First-principles data

formula  space group  system  measured  theory  remark  result
trigonal Rb₃BrI₂  P-3m1, no. 164  fixed K₃BrI₂ cell  -  PBEsol  -  minimum optical phonon frequency ω_min at the Γ point (imaginary modes negative) 51.00 cm-1; ε_∞ (isotropic average) 2.997; static refractive index n(0) averaged over directions 1.731; birefringence n_∥ − n_⊥ relative to the optic axis -0.003
Y3Ru2Ni  P4/mmm  -1% biaxial strain in the (110) plane  -  LAK  doubtful  density of electronic states g(E) within roughly 0.2 eV on either side of the Fermi level 0.411 states/eV per atom
cubic Co₃PtN  Pm-3m, no. 221  +2% biaxial (001) strain at constant perpendicular cell length  -  r2SCAN  -  average nearest-neighbor distance ⟨d_NN⟩ 2.073 Å; minimum first-shell distance around Co 1.895 Å; longest Co bond length in the first coordination shell 1.933 Å
cubic WMnNiAl  F-43m, no. 216  -  -  rMS-RPBEl  -  atomic volume 13 Å³ per atom
orthorhombic Sr₃PbS₄  Pmmm, no. 47  fixed Sr₃PbSe₄ cell  -  GAM  -  ε_∞ (isotropic average) 5.382; static refractive index n(0) averaged over directions 2.320
rhombohedral Cd₆ZnS₂Se₅  R3m, no. 160  -  -  HSE06  -  computed E_gap 1.6 eV
monoclinic Lu₂ScSn₃O₆  C2/m, no. 12  -  -  PBEsol  without LO-TO splitting  highest Γ-point phonon frequency 564 cm-1
2H-AgAlO₂  -  ε_biax = -0.75% in the (11-20) plane  -  PBEsol  -  minimum optical phonon frequency ω_min at the Γ point (imaginary modes negative) 46.65 cm-1; ε_∞ (isotropic average) 6.013; static refractive index n(0) averaged over directions 2.452
orthorhombic CdY₂O₄  Cmcm, no. 63  -  -  vdW-DF-cx  -  atomic volume 14 Å³ per atom
AlN  F-43m  -3% uniaxial strain along [110]  AlN (F-43m): smallest direct gap = 5.93 eV (film, spectroscopic ellipsometry)  TM  -  computed smallest direct gap 4.192 eV
rhombohedral Na₂AgTlBr₆  R3, no. 146  -  -  HISS  -  B_0 23 GPa
Ge3P4  P-43m  on the lattice of Si3P4  -  PBEsol  -  density of electronic states g(E) within roughly 0.2 eV on either side of the Fermi level 0.129 states/eV per atom
tetragonal WRu₂Si  P4/mmm, no. 123  -  -  PBEsol  -  formation energy per atom -0.4 eV per atom
rhombohedral Al₅P₂AsSb₂  R3m, no. 160  ε_biax = -3% in the (0001) plane  -  HISS+SOC  -  atomic volume 23 Å³ per atom
trigonal HfSSe  P3m1, no. 156  ε_biax = -1.6% in the (0001) plane  -  r²SCAN+D3(BJ)  -  atomic volume 23 Å³ per atom
trigonal W₂CrSe₄Te₂  P3m1, no. 156  under uniaxial strain of -3.6% in the [0001] direction  -  rVV10  not the ground state; doubtful; without LO-TO splitting  highest Γ-point phonon frequency 329 cm-1